Experiment gives AuSn (P63/mmc) a formation enthalpy of -30.5 kJ/mol, or -0.158 eV per atom (at 273 K, by metal solution calorimetry).
Task: estimate the vdW-DF-C09 result for AuSn [#71] (remark: doubtful: it includes the strain energy of another functional's geometry).
Answer: enthalpy of formation 0.0 eV/atom

Task: estimate the DFT-PBEsol result for In₅BP₆ [#12] (under 15 GPa).
Answer: V/N 17 Å3/atom

Q: What does DFT (LDA) give for PbIn₂O₄ [#227]?
A: The CBM effective mass is 1.20 m_e.

Q: What does N12 give for Pb₃Hg₂S₅ [#12] (remark: doubtful: it includes the strain energy of another functional's geometry)?
A: The enthalpy of formation is -0.2 eV/atom.

Task: estimate the DFT-PBEsol result for FePt₂Zn [#47] (ferromagnetic alignment).
Answer: net spin moment 0.9 Bohr magnetons per atom

Task: estimate the PET-OMat-S (machine-learned potential) result for Sr3As2 [Immm].
Answer: Debye temperature Θ_D from the average sound velocity 167.0 K

Q: What does MACE-MPA-0 (machine-learned potential) give for Ti5WNi4 [P4/mmm]?
A: The elastic stiffness constant C44 is 46.25 GPa, the Poisson's ratio (Voigt–Reuss–Hill average) is 0.382, the longitudinal sound velocity v_l (polycrystalline) is 4.998 km s⁻¹, the aggregate shear-wave velocity V_S is 2.182 km s⁻¹ and the Debye temperature Θ_D from the average sound velocity is 303.6 K.

Q: What does PET-MAD-S 1.6 (machine-learned potential) give for Y₂Sn [#129]?
A: The bulk modulus K is 56 GPa.

Q: What does rev-vdW-DF2 give for CBrN [#107] (under 2 GPa)?
A: The calculated band-gap energy is 4.1 eV.

Task: estimate the DFT-PBEsol result for Ni₃C [#182].
Answer: bulk modulus K 241 GPa

Task: estimate the DFT-PBEsol result for In₂SnSe [#38].
Answer: enthalpy of formation -0.1 eV/atom

Task: estimate the DFT-PBEsol result for Cs₂CrClBr₅ [#107] ((001) biaxial strain, ε = +1.2%).
Answer: net spin moment 0.2 Bohr magnetons per atom

Task: estimate the DFT-HSE06 result for Mn₂Ru₄SiGe [#123].
Answer: elastic stiffness constant C13 154.3 GPa, elastic stiffness constant C33 392.3 GPa, elastic stiffness constant C44 150.8 GPa, maximum atom-resolved spin moment 3.882 μB, Poisson's ratio (Voigt–Reuss–Hill average) 0.254 and longitudinal sound velocity v_l (polycrystalline) 6.548 km s⁻¹

Task: estimate the DFT-HSE06 result for Ni2CuSn [P4/mmm] (on the lattice of Pd2CuSn).
Answer: net spin moment 0.3 Bohr magnetons per atom

Q: What does PET-OMat-S (machine-learned potential) give for MgSn₂Se₂Te [#42]?
A: The V/N is 28 Å3/atom.

Q: What does DFT-PBEsol give for scheelite-type KTcO₄ [#88] ((001) biaxial strain, ε = +1.6%)?
A: The calculated band-gap energy is 3.4 eV.